First-principles data

[PET-OMat-S (machine-learned potential)] Sn₃AuSr (I4mm): elastic constant C44 = 0.62 GPa, Poisson's ratio (Hill average) = 0.470
[PET-OMat-S (machine-learned potential)] Cr₃Mo₃Ge₂ (R32): elastic constant C44 = 111.2 GPa, Poisson's ratio (Hill average) = 0.307, longitudinal speed of sound in a polycrystal = 6.491 km/s, transverse speed of sound in a polycrystal = 3.425 km/s, elastic Debye temperature = 476.8 K
[PET-OMat-S (machine-learned potential)] Zn₂PtSc₃ (P-3m1): elastic constant C44 = 33.32 GPa, Poisson's ratio (Hill average) = 0.315, longitudinal speed of sound in a polycrystal = 4.582 km/s, transverse speed of sound in a polycrystal = 2.379 km/s, elastic Debye temperature = 300.2 K
[PET-OMAD-S (machine-learned potential)] Ga4Al3P2As5 (R3m): elastic constant C44 = 33.46 GPa, Poisson's ratio (Hill average) = 0.266, Vickers hardness (empirical estimate) = 5.791 GPa, longitudinal speed of sound in a polycrystal = 5.298 km/s, transverse speed of sound in a polycrystal = 2.992 km/s, elastic Debye temperature = 353.3 K
[PET-MAD-S 1.6 (machine-learned potential)] MoPd4 (I4/mmm): elastic constant C44 = 77.96 GPa, Poisson's ratio (Hill average) = 0.342, longitudinal speed of sound in a polycrystal = 4.806 km/s, transverse speed of sound in a polycrystal = 2.355 km/s, elastic Debye temperature = 319.8 K
[PET-OMat-S (machine-learned potential)] CoScF₆ (R-3): elastic constant C44 = 45.36 GPa, Poisson's ratio (Hill average) = 0.057, longitudinal speed of sound in a polycrystal = 4.480 km/s, transverse speed of sound in a polycrystal = 3.070 km/s, elastic Debye temperature = 419.6 K
[PET-MAD-S 1.6 (machine-learned potential)] CdPd₂MgSr (I-4m2): elastic constant C44 = 22.81 GPa, Poisson's ratio (Hill average) = 0.351, longitudinal speed of sound in a polycrystal = 3.790 km/s, transverse speed of sound in a polycrystal = 1.814 km/s, elastic Debye temperature = 216.2 K
[PBEsol] Ni₂CaGeSi (P4/nmm), fixed CaPt₂GeSi cell: elastic constant C44 = 34.72 GPa, Poisson's ratio (Hill average) = 0.239, longitudinal speed of sound in a polycrystal = 4.370 km/s, transverse speed of sound in a polycrystal = 2.559 km/s, elastic Debye temperature = 323.4 K
[MACE-MPA-0 (machine-learned potential)] Ni₂Co₂GeSi (P4/mmm): elastic constant C44 = 48.45 GPa, Poisson's ratio (Hill average) = 0.368, longitudinal speed of sound in a polycrystal = 5.664 km/s, transverse speed of sound in a polycrystal = 2.589 km/s, elastic Debye temperature = 369.9 K
[PET-OMat-S (machine-learned potential)] PtPd3Ge2 (P-6m2): elastic constant C44 = 40.44 GPa, Poisson's ratio (Hill average) = 0.423, longitudinal speed of sound in a polycrystal = 4.030 km/s, transverse speed of sound in a polycrystal = 1.474 km/s, elastic Debye temperature = 199.9 K
[PET-OMAD-S (machine-learned potential)] MoWTa₆ (I4/mmm): elastic constant C44 = 47.18 GPa, Poisson's ratio (Hill average) = 0.391, longitudinal speed of sound in a polycrystal = 3.930 km/s, transverse speed of sound in a polycrystal = 1.663 km/s, elastic Debye temperature = 217.4 K
[MACE-MPA-0 (machine-learned potential)] AlPtSr₂ (R3m): elastic constant C44 = 7.24 GPa, Poisson's ratio (Hill average) = 0.327, longitudinal speed of sound in a polycrystal = 2.723 km/s, transverse speed of sound in a polycrystal = 1.381 km/s, elastic Debye temperature = 142.3 K
[PET-OMat-S (machine-learned potential)] Zn₃Rh₂MgSi₂ (P3m1): elastic constant C44 = 57.52 GPa, Poisson's ratio (Hill average) = 0.267, longitudinal speed of sound in a polycrystal = 5.541 km/s, transverse speed of sound in a polycrystal = 3.123 km/s, elastic Debye temperature = 416.4 K
[r2SCAN] CdZrF6 (R-3) (remark: doubtful: the cell is unstable against strain in DFT): elastic constant C44 = 22.90 GPa, Poisson's ratio (Hill average) = -0.103, longitudinal speed of sound in a polycrystal = 2.264 km/s, transverse speed of sound in a polycrystal = 1.674 km/s, elastic Debye temperature = 208.7 K
[PET-OMat-S (machine-learned potential)] GaIn₂Zr (I4/mmm): elastic constant C44 = 59.49 GPa, Poisson's ratio (Hill average) = 0.227, longitudinal speed of sound in a polycrystal = 4.558 km/s, transverse speed of sound in a polycrystal = 2.708 km/s, elastic Debye temperature = 323.9 K
[HSE06] Pd₇Co (Fm-3m), fixed CoFe₇ cell: elastic constant C44 = 154.3 GPa, largest spin moment on one atom = 2.473 μB, Poisson's ratio (Hill average) = 0.364, longitudinal speed of sound in a polycrystal = 6.238 km/s, transverse speed of sound in a polycrystal = 2.883 km/s, elastic Debye temperature = 415.2 K
[PET-OMat-S (machine-learned potential)] Mn4Hg2S5Se (P3m1): elastic constant C44 = 14.67 GPa, Poisson's ratio (Hill average) = 0.366, longitudinal speed of sound in a polycrystal = 3.950 km/s, transverse speed of sound in a polycrystal = 1.814 km/s, elastic Debye temperature = 209.6 K
[MACE-MPA-0 (machine-learned potential)] MnCo3Ga2 (P-3m1): elastic constant C44 = 77.38 GPa, Poisson's ratio (Hill average) = 0.281, longitudinal speed of sound in a polycrystal = 5.813 km/s, transverse speed of sound in a polycrystal = 3.210 km/s, elastic Debye temperature = 466.1 K
[MACE-MPA-0 (machine-learned potential)] YCuAl4Ge2 (R-3m): elastic constant C44 = 38.09 GPa, Poisson's ratio (Hill average) = 0.293, longitudinal speed of sound in a polycrystal = 5.467 km/s, transverse speed of sound in a polycrystal = 2.958 km/s, elastic Debye temperature = 368.0 K
[PET-MAD-S 1.6 (machine-learned potential)] dhcp palladium: elastic constant C44 = 33.88 GPa, Poisson's ratio (Hill average) = 0.392, longitudinal speed of sound in a polycrystal = 4.357 km/s, transverse speed of sound in a polycrystal = 1.838 km/s, elastic Debye temperature = 251.2 K; vs measured: Pd (Fm-3m): Poisson's ratio 0.39 (polycrystal, 295 K), Debye temperature 275 K (from elastic constants, elastic constants extrapolated to 0 K); Pd (cubic, Fm-3m): transverse speed of sound 2.005 km/s (0 K); Pd (fcc, Fm-3m): longitudinal speed of sound 4540 m/s (293 K)
[r2SCAN] Pt₁₂Fe₃Mn (Im-3m) (remark: not the ground state): elastic constant C44 = 119.0 GPa, largest spin moment on one atom = 4.190 μB, Poisson's ratio (Hill average) = 0.328, longitudinal speed of sound in a polycrystal = 4.524 km/s, transverse speed of sound in a polycrystal = 2.287 km/s, elastic Debye temperature = 311.1 K
[MACE-MPA-0 (machine-learned potential)] BeHg₃STe₃ (R3m): elastic constant C44 = 13.69 GPa, Poisson's ratio (Hill average) = 0.332, longitudinal speed of sound in a polycrystal = 2.969 km/s, transverse speed of sound in a polycrystal = 1.490 km/s, elastic Debye temperature = 158.6 K
[PET-OMat-S (machine-learned potential)] Sc₃As₂Te (P6₃/mmc): elastic constant C44 = 60.49 GPa, Poisson's ratio (Hill average) = 0.238, longitudinal speed of sound in a polycrystal = 5.194 km/s, transverse speed of sound in a polycrystal = 3.045 km/s, elastic Debye temperature = 357.6 K
[PET-OMAD-S+D3(BJ) (machine-learned potential)] BiSrK (P4/nmm): elastic constant C44 = 4.74 GPa, Poisson's ratio (Hill average) = 0.301, longitudinal speed of sound in a polycrystal = 2.371 km/s, transverse speed of sound in a polycrystal = 1.264 km/s, elastic Debye temperature = 121.6 K
[PET-OMAD-S (machine-learned potential)] Cs2Cd2SbBi (P4mm): elastic constant C44 = 8.41 GPa, Poisson's ratio (Hill average) = 0.252, longitudinal speed of sound in a polycrystal = 2.236 km/s, transverse speed of sound in a polycrystal = 1.287 km/s, elastic Debye temperature = 128.5 K
[PET-OMat-S (machine-learned potential)] V₃NbCN₃ (P3m1): elastic constant C44 = 186.6 GPa, Poisson's ratio (Hill average) = 0.238, longitudinal speed of sound in a polycrystal = 9.324 km/s, transverse speed of sound in a polycrystal = 5.466 km/s, elastic Debye temperature = 852.4 K
[MACE-MPA-0 (machine-learned potential)] SnPbMgS₃ (P3m1): elastic constant C44 = 36.71 GPa, Poisson's ratio (Hill average) = 0.306, longitudinal speed of sound in a polycrystal = 4.104 km/s, transverse speed of sound in a polycrystal = 2.170 km/s, elastic Debye temperature = 252.6 K
[PET-OMat-S (machine-learned potential)] Ni₂Ru₅Si₂Ge₂ (P3m1): elastic constant C44 = 26.15 GPa, Poisson's ratio (Hill average) = 0.394, longitudinal speed of sound in a polycrystal = 5.398 km/s, transverse speed of sound in a polycrystal = 2.255 km/s, elastic Debye temperature = 316.8 K
[PET-OMat-S (machine-learned potential)] Cu₆Ni (R-3): elastic constant C44 = 48.32 GPa, Poisson's ratio (Hill average) = 0.337, longitudinal speed of sound in a polycrystal = 5.029 km/s, transverse speed of sound in a polycrystal = 2.495 km/s, elastic Debye temperature = 368.3 K
[rigid-ion Morse (force field)] Al₄Si₃GeO₁₄ (R-3m): elastic constant C44 = 163.8 GPa, Poisson's ratio (Hill average) = 0.353, longitudinal speed of sound in a polycrystal = 9.184 km/s, transverse speed of sound in a polycrystal = 4.376 km/s, elastic Debye temperature = 706.9 K
[MACE-MPA-0 (machine-learned potential)] Pt3CuAl2 (P3m1): elastic constant C44 = 54.08 GPa, Poisson's ratio (Hill average) = 0.361, longitudinal speed of sound in a polycrystal = 4.192 km/s, transverse speed of sound in a polycrystal = 1.953 km/s, elastic Debye temperature = 267.0 K
[MACE-MPA-0 (machine-learned potential)] Sn₄InCu₂Au (P-3m1): elastic constant C44 = 20.11 GPa, Poisson's ratio (Hill average) = 0.375, longitudinal speed of sound in a polycrystal = 3.061 km/s, transverse speed of sound in a polycrystal = 1.369 km/s, elastic Debye temperature = 161.8 K